formula & symmetry & theory & remark & volume [Å³/atom] & experiment \\
\hline
silica (SiO2) & P6222 & SevenNet-l3i5 (machine-learned potential) & - & 14.0 & volume 13.23 Å³/atom (diffraction) \\
K2HgO2 (potassium mercury oxide) & I4/mmm & MACE-MPA-0+D3(BJ) (machine-learned potential) & - & 21.7 & volume 21.42 Å³/atom (diffraction) \\
Li6Cl4IBr & Cmmm & PET-OMat-S (machine-learned potential) & - & 19.7 & - \\
PdNiSi2 (palladium nickel silicide) & Pmc21 & PET-OMat-S (machine-learned potential) & - & 13.5 & - \\
tin monoxide (SnO) & Pmn21 & DFT-LDA & doubtful: it relaxed to a cell whose proportions differ from the given one's by over 8% & 16.9 & SnO (P4/nmm): volume 17.48 Å³/atom (diffraction) \\
Al3GaB2N6 & Cm & PET-OMAD-S+D3(BJ) (machine-learned potential) & - & 8.8 & - \\
PtPdTe4 (platinum palladium telluride) & P21/c & DFT (PBEsol) & - & 23.8 & - \\
ZrSi2 & Cmcm & DFT (PBEsol) & - & 16.3 & volume 16.79 Å³/atom (diffraction) \\
Ta2In2SrBa3O12 & I4mm & MACE-MPA-0 (machine-learned potential) & - & 14.8 & - \\
TiS3 & P21/m & optB88-vdW & - & 18.9 & volume 18.12 Å³/atom (293 K, diffraction) \\
Cd2SeTe & P3m1 & DFT-LDA & - & 30.1 & - \\
NaYF4 & R-3m & DFT-LDA & - & 12.8 & - \\
CdBi2O6 & Pmn21 & r2SCAN meta-GGA & - & 14.3 & CdBi2O6 (P321): volume 13.93 Å³/atom (diffraction) \\
In2GaAlO6 (indium gallium aluminum oxide) & Cm & SevenNet-0 (machine-learned potential) & - & 11.7 & - \\
MnP-type nickel monosilicide & - & r2SCAN+rVV10 & - & 11.8 & volume 12.10 Å³/atom (diffraction) \\
rocksalt lead selenide & - & TPSS & - & 29.8 & volume 28.71 Å³/atom (diffraction) \\
bct tin & I4/mmm & PET-OMAD-S (machine-learned potential) & - & 26.1 & volume 29.51 Å³/atom (diffraction) \\
Si2WGeO8 & I-42m & rev-vdW-DF2 & - & 12.4 & - \\
CsKMg2F6 (cesium potassium magnesium fluoride) & Fm-3m & vdW-DF-C09 & - & 13.9 & - \\
Y-In-Cu compound Y4InCu3 & Im-3m & DFT (PBEsol) & - & 21.8 & - \\
Al2AsP & P-4m2 & PBEsol+D3 & - & 21.7 & - \\
B2NP & R3m & DFT (PBE) & - & 8.9 & - \\
La4Pt4BiSb3 (lanthanum platinum bismuth antimonide) & P-43m & r2SCAN meta-GGA & - & 26.9 & - \\
Al3In2GaN6 (aluminum indium gallium nitride) & P1 & MACE-MPA-0 (machine-learned potential) & - & 12.3 & - \\
CdMgSSe & P3m1 & MACE-MPA-0 (machine-learned potential) & - & 26.7 & - \\
diamond cubic Si & Fd-3m & GFN1-xTB (tight binding) & - & 22.0 & volume 20.02 Å³/atom (300 K, diffraction) \\
CoIrSi4 (cobalt iridium silicide) & P4/mmm & DFT (PBE) & - & 14.2 & - \\
Sc8AlInN10 (scandium aluminum indium nitride) & P4/m & DFT (PBEsol) & - & 11.1 & - \\
ε-molybdenum trioxide & - & optB88-vdW & - & 12.7 & MoO3 (Pnma): volume 12.68 Å³/atom (diffraction) \\
K-Bi compound KBi2 & Fd-3m & vdW-DF-cx & doubtful: the k-mesh, or the interpolation on it, may be too coarse & 35.5 & - \\
Ga2PAs & P3m1 & GFN1-xTB (tight binding) & - & 23.2 & - \\
hafnium titanate (HfTiO4) & P21/c & DFT (PBE) & - & 11.7 & - \\